compound, space group, system, method, remark, result, observed
hexagonal MoTe2, -, -, rVV10, -, volume 26.8 Å³/atom, volume 24.96 Å³/atom (diffraction)
CaS2, #140, -, AFQMC, -, cohesive energy 4.223 eV/atom, -
TaW2VP4, P-6m2, -, WC, doubtful: it includes the strain energy of another functional's geometry, energy of formation -0.72 eV/atom, -
B2 PdIn, -, "+1.6% uniaxial strain along [110], other dimensions held", r²SCAN, -, mean distance to the nearest neighbour 2.829 Å; shortest distance from In to its first shell of neighbours 2.829 Å; longest distance from In to its first shell of neighbours 2.859 Å, -
rock-salt SrO, #225, -, rigid-ion Morse (force field), -, volume 17.0 Å³/atom, volume 14.99 Å³/atom (diffraction)
Ag2CdSnSTe3, #8, "-3% uniaxial strain along [010], other dimensions held", HSE, -, calculated smallest direct gap 0.502 eV, -
La2InCu, #225, -, BEEF-vdW, -, volume 29.0 Å³/atom, -
CdHgTe2, #115, 3 + 3 superlattice, GW (G0W0@r²SCAN), -, calculated band gap 0.52 eV, -
CrC4, #128, -, vdW-DF-cx, -, density of states within about 0.4 eV of the Fermi level 0.354 states/eV per atom; spin polarisation near the Fermi level 34.77 %; largest spin moment on one atom 2.331 μB, -
CoI3, #148, at 3 GPa, vdW-DF-cx, -, volume 27.1 Å³/atom, -
InAlWO6, P-31c, -, HSE, -, calculated smallest direct gap 4.313 eV, -
W2CuPd3, Pmm2, on the lattice of W2PtPd3, HSE, -, density of states within about 0.2 eV of the Fermi level 0.399 states/eV per atom, -
TiRuRhSn, #216, -, revTPSS, -, density of states within about 0.2 eV of the Fermi level 1.174 states/eV per atom; mean Fermi velocity 1.892 10⁵ m/s, -
Ca2FeAgO6, #148, -, PBEsol+SOC, -, "density of states within about 0.2 eV of the Fermi level 0.417 states/eV per atom; largest spin moment on one atom 2.364 μB; largest orbital moment on one atom, in size 0.008 μB", -
Hf2V3Co, #166, -, SevenNet-0 (machine-learned potential), -, volume 15.8 Å³/atom, -
Al4BAs5, #160, -, GGA-PBEsol, -, calculated smallest direct gap 0.354 eV, -